Computed values

Q: What does PBEsol give for Cu3Ni3Sn2 in #6 (under biaxial strain of -1.2% in the (010) plane)?
A: The V/N is 12.9 Å³ per atom.

Q: What does PET-MAD-S 1.6 (machine-learned potential) give for Au2CuGa in #225?
A: The V/N is 15.2 Å³ per atom.

Task: estimate the PBEsol result for TaPtSi in #62 (under biaxial strain of +0.75% in the (001) plane).
Answer: V/N 15.0 Å³ per atom

Q: What does r²SCAN give for delta′-Ti2N in #141 (+2.4% axial strain in the [001] direction)?
A: The V/N is 12.8 Å³ per atom.
Measurements on unstrained Ti2N (I41/amd) find a volume of 12.58 Å³/atom (diffraction).

Task: estimate the PET-OMat-S (machine-learned potential) result for Sc2HfZr3Zn6 in #107 (under biaxial strain of +2% in the (001) plane).
Answer: V/N 18.8 Å³ per atom

Task: estimate the r2SCAN+D3(BJ)-ATM result for Cu3ScAl2Se6 in #5.
Answer: V/N 22.2 Å³ per atom

Q: What does MACE-MPA-0 (machine-learned potential) give for Co12PdRu3 in P-6m2?
A: The V/N is 11.9 Å³ per atom.

Q: What does r²SCAN give for Mg4Ag3Ge in #166?
A: The V/N is 18.2 Å³ per atom.

Q: What does PBEsol give for K2InBiBr6 in #146?
A: The V/N is 37.6 Å³ per atom.

Q: What does MACE-MPA-0 (machine-learned potential) give for Co2NiAl5 in #166 (under an applied pressure of 1.5 GPa)?
A: The V/N is 13.8 Å³ per atom.

Q: What does r²SCAN give for Cs4Ca4AsPSb2 in Aem2 (at 4.5 GPa)?
A: The V/N is 34.2 Å³ per atom.

Task: estimate the rev-vdW-DF2 result for Nb2Pd in #69.
Answer: V/N 16.9 Å³ per atom